DFT results

Within GGA-PBE, SrMgO2 (#166) (4 GPa) is found to have an arithmetic mean of the Voigt and Reuss shear moduli of 60.95 GPa, a Young's modulus (Voigt–Reuss–Hill average) of 156.6 GPa, a C11 of 186.3 GPa, a C12 of 93.42 GPa and a C13 of 71.14 GPa.
Within LDA, Mn2SnTiO6 (#146) is found to have an average electron effective mass of 0.43 m0.
Within GGA-PBEsol, SrCaNCl (#160) is found to have a K0 of 58 GPa.
Within GGA-PBEsol, ZrNbTi2Si4 (#65) is found to have a volume of 15.4 Å³ per atom.
ordered ZnSe0.5Te0.5 (#160) (under uniaxial strain of -2% in the [0001] direction) was studied in Stillinger-Weber (force field), where its energy relative to the unstrained structure equals 3.018 meV per atom and its tension-positive uniaxial stress equals -1.881 GPa.
Mg2ZrTiO6 (#123) was studied in rigid-ion Morse (force field), where its arithmetic mean of the Voigt and Reuss shear moduli equals 93.13 GPa, its Young's modulus (Voigt–Reuss–Hill average) equals 237.5 GPa, its C11 equals 299.7 GPa, its C12 equals 147.7 GPa, its C13 equals 79.77 GPa and its C33 equals 372.4 GPa.
Within PBE+D3(BJ), SnMgO2 (#99) (4 GPa) is found to have a volume of 15.0 Å³ per atom.
Within GGA-PBEsol, In2AlSb3 (#44) is found to have a lowest zone-center optical phonon frequency (negative if imaginary) of 39.70 cm-1.
B4 magnesium oxide (under uniaxial strain of -1.6% in the [1-100] direction) was studied in MACE-MPA-0+D3(BJ) (machine-learned potential) (remark: without LO-TO splitting), where its highest-frequency Γ mode without LO–TO splitting equals 534 cm-1. Measurements on unstrained MgO (rocksalt, Fm-3m) find a highest zone-centre phonon of 396 cm⁻¹ (single crystal, 300 K, infrared spectroscopic ellipsometry).
diplatinum silicide (Pt2Si) (#189) ((0001)-plane biaxial strain: -1.2%) was studied in GGA-PBEsol, where its strain along the (0001) plane normal equals 1.994 %.
Within PBE+D3(BJ), CaZn2 (#191) ((0001)-plane biaxial strain: -2%) is found to have a calculated band gap Eg of 0.00 eV.
GeSi2C3 (#186) ((11-20)-plane biaxial strain: -1.6%) was studied in LDA+SOC, where its calculated min. direct gap equals 3.171 eV.
BaPbZr2O6 (#25) was studied in LDA, where its heat of formation equals -3.26 eV atom⁻¹.
LiNiAl2 (Fm-3m) (at 4 GPa) was studied in LDA, where its electronic DOS in a window of about ±0.2 eV centered on the Fermi energy equals 0.238 states/eV per atom and its Fermi-surface average of vF equals 9.455 10⁵ m/s.
Within r²SCAN, InAlPSb (#25) (+1.5% biaxial strain in (010), no Poisson relaxation) is found to have a calculated min. direct gap of 0.592 eV.
Within GGA-PBE, tetragonal SrTiO3 (I4/mcm) is found to have a lattice constant a of 5.557 Å, a cell parameter along the c axis of 7.897 Å, a crystal density of 4.997 g/cm³ and a mean nearest-neighbour (NN) spacing of 2.111 Å. Measurements on it find a = 5.507, c = 7.796 Å (50 K). Measurements on SrTiO3 (Pm-3m) find a density of 5.13 g/cm³ (specific gravity).
Within PET-OMat-S (machine-learned potential), tetragonal WSi2 (I4/mmm) (-1% biaxial strain in the (001) plane) is found to have a lowest zone-center optical phonon frequency (negative if imaginary) of 266.1 cm-1.
Within GGA-PBEsol, Ti12In2SnSi (#187) is found to have a heat of formation of -0.29 eV atom⁻¹.
Al6P5As (#156) was studied in PET-OMAD-S (machine-learned potential), where its arithmetic mean of the Voigt and Reuss shear moduli equals 41.72 GPa, its Young's modulus (Voigt–Reuss–Hill average) equals 106.7 GPa, its C11 equals 144.2 GPa, its C12 equals 53.00 GPa, its C13 equals 43.60 GPa and its C33 equals 153.1 GPa.
Within GGA-PBEsol, ordered Ba0.5Sr0.5F2 (#129) is found to have an average electron effective mass of 0.50 m0.
Within GGA-PBE, beta-titanium (5 GPa) is found to have an electronic DOS in a window of about ±0.2 eV centered on the Fermi energy of 2.167 states/eV per atom and a Fermi-surface average of vF of 3.097 10⁵ m/s.
SnSi5C6 (#5) (+2.4% biaxial strain in (100), no Poisson relaxation) was studied in HSE06@PBE, where its calculated band gap Eg equals 2.30 eV.
Within LAK, Al2TaNbO8 (#5) (remark: doubtful: it includes the strain energy of another functional's geometry) is found to have a heat of formation of -3.10 eV atom⁻¹.
BaHfN2 (#160) (+2.4% biaxial strain in (0001), no Poisson relaxation) was studied in PET-MAD-S 1.6+D3(BJ) (machine-learned potential), where its energy relative to the unstrained structure equals 14.26 meV per atom and its average of the two in-plane principal stresses (tension taken as positive) equals 4.696 GPa.
PtMnSi (#216) was studied in GGA-PBE, where its volume equals 16.3 Å³ per atom.
LiAgH2 (Pmn21) was studied in SevenNet-0 (machine-learned potential) (remark: without LO-TO splitting), where its highest-frequency Γ mode without LO–TO splitting equals 1229 cm-1.
Within GGA-PBE, SrGa2Sn2 (#44) is found to have a volume of 27.4 Å³ per atom.
SrBaRu2O6 (#121) was studied in r2SCAN+rVV10 (remark: doubtful: it includes the strain energy of another functional's geometry), where its heat of formation equals -2.08 eV atom⁻¹.
Within PET-MAD-S 1.6 (machine-learned potential), B3AlP3Sb (#38) is found to have a lowest zone-center optical phonon frequency (negative if imaginary) of 77.50 cm-1.
CsLiTe2 (P63/mmc) was studied in GGA-PBEsol, where its volume equals 38.9 Å³ per atom.
Within GGA-PBE, vanadium monoselenide (VSe) (#194) (at the lattice parameters of NiSe) is found to have a near-EF spin polarization of 31.35 %, a largest local magnetic moment (spin contribution) of 1.391 μB, a polarization-averaged intraband plasma energy of 4.334 eV, a Drude ħω_p (c-axis component) of 5.515 eV, a ⟨ρλ⟩ (orientational average) of 9.395 10⁻¹⁶ Ω m² and a ρ0λ along c of 5.815 10⁻¹⁶ Ω m².
Within MACE-MPA-0 (machine-learned potential), ordered PtGe0.5Si0.5 (#11) (remark: without LO-TO splitting) is found to have a highest-frequency Γ mode without LO–TO splitting of 352 cm-1.